According to MACE-MPA-0 (machine-learned potential), As1 Pt5 Y1 (space group P4/mmm) has a volume of 17.4 Å³/atom.

According to r2SCAN meta-GGA, AgCuIn2Te4 (space group I-42m) (-1% biaxial strain in the (001) plane) has a volume of 31.9 Å³/atom.

According to DFT (PBEsol), Br1 Ca1 I2 K1 (space group P1) has a volume of 40.8 Å³/atom.

At the r2SCAN-L level, In3Ga2P4As (space group Imm2) (-1% biaxial strain in the (001) plane) shows a volume of 23.8 Å³/atom.

At the HSE06 hybrid DFT level, Al1 Ge1 Mn2 (space group I4mm) (remark: doubtful: the cells may be in different spin or electronic states, so their differences needn't come from the stated change) shows a volume of 13.1 Å³/atom.

At the vdW-DF-cx level, La1 O8 V2 Y1 (space group I-4m2) (pressure: 12 GPa) shows a volume of 13.1 Å³/atom.

According to r2SCAN meta-GGA, Li1 P3 Si2 (space group Imm2) has a volume of 19.0 Å³/atom.

At the HSE06 hybrid DFT level, MgMnCu4Si2S8 (space group Pm) shows a volume of 18.9 Å³/atom.

According to r2SCAN meta-GGA, Au6 Rb2 S1 Se3 (space group Cm) has a volume of 29.3 Å³/atom.

At the WC level, Si3 Sn1 (space group P2/m) shows a volume of 23.2 Å³/atom.

At the DFT (PBEsol) level, C4 Mg1 N4 S4 Zn1 (space group I-4) (remark: doubtful: two programs disagree under PBEsol) shows a volume of 22.0 Å³/atom.

At the N12 level, pyrite-type SnO2 shows a volume of 11.0 Å³/atom. Experiment gives SnO2 (P42/mnm) a volume of 11.91 Å³/atom (diffraction).

At the HSE06+D3(BJ) level, Cu2 S3 Te1 V1 (space group Cm) shows a volume of 20.3 Å³/atom.

At the SCAN+rVV10 level, BaPtAu4 (space group Cmmm) shows a volume of 20.7 Å³/atom.

At the r2SCAN meta-GGA level, SrPtSn (space group P4/nmm) shows a volume of 27.1 Å³/atom. When SrPtSn (Pnma) is measured, the volume is 23.97 Å³/atom (diffraction).

At the PET-OMAD-S (machine-learned potential) level, Au4 Cu1 Sn1 (space group C2/m) shows a volume of 17.1 Å³/atom.

At the r2SCAN meta-GGA level, rhombohedral Ba2BiSbO6 shows a volume of 15.7 Å³/atom. Measurements on it find a volume of 15.66 Å³/atom (diffraction).

At the r2SCAN meta-GGA level, B4P2AsSb (space group P-4m2) (-3% uniaxial strain along [001]) shows a volume of 13.4 Å³/atom.

At the HSE06+D3(BJ) level, I1 N1 U1 (space group P4/nmm) shows a volume of 22.8 Å³/atom. In experiments on it, the volume is 24.43 Å³/atom (diffraction).

At the EAM (force field) level, Mo3 Ti1 (space group Immm) shows a volume of 16.0 Å³/atom.

According to DFT (PBEsol), Cs5 Cu1 Sb2 (space group R-3m) has a volume of 42.3 Å³/atom.

According to DFT (PBEsol), Au2 In1 Sn3 (space group P-4m2) has a volume of 24.4 Å³/atom.

At the r2SCAN-L level, As1 Cu2 P1 Si2 Ti2 (space group P4mm) shows a volume of 14.2 Å³/atom.

At the DFT (PBEsol) level, Nb2WAl (space group P4/mmm) shows a volume of 16.6 Å³/atom.

At the EAM (force field) level, Ni1 Pd2 Ta1 (space group P4/mmm) (-1.2% isotropic strain within the (001) plane) (remark: doubtful: it relaxed to a cell whose proportions differ from the given one's by over 8%) shows a volume of 14.5 Å³/atom.

At the HSE06 hybrid DFT level, CaZn2Al2 (space group P4/mmm) shows a volume of 19.5 Å³/atom.

According to r2SCAN meta-GGA, Hg2 Pb2 Te7 Zn3 (space group R3m) has a volume of 35.3 Å³/atom.

According to PET-OMat-S (machine-learned potential), Y3InN (space group Pm-3m) has a volume of 22.4 Å³/atom.

At the mBEEF level, Ag1 Al3 Cu2 (space group P-3m1) shows a volume of 13.9 Å³/atom.

According to HSE06+D3(BJ), BiSI (space group C2/m) has a volume of 29.0 Å³/atom. As measured, BiSI (Pnma) has a volume of 29.62 Å³/atom (diffraction).

At the LAK level, Al1 B1 N2 (space group P-4m2) (pressure: 10 GPa) shows a volume of 7.9 Å³/atom.

At the r2SCAN+D4 level, P2 Se3 (space group P-3m1) shows a volume of 21.1 Å³/atom.